Computed values

CdI2-type manganese diiodide / r2SCAN+D3 (remark: D3 may have made this false) / calculated E<sub>g</sub> (direct): 2.55 eV; vs measured: MnI2 (P-3m1): band gap 4.4 eV (film, 1 layer, scanning tunnelling microscopy and spectroscopy)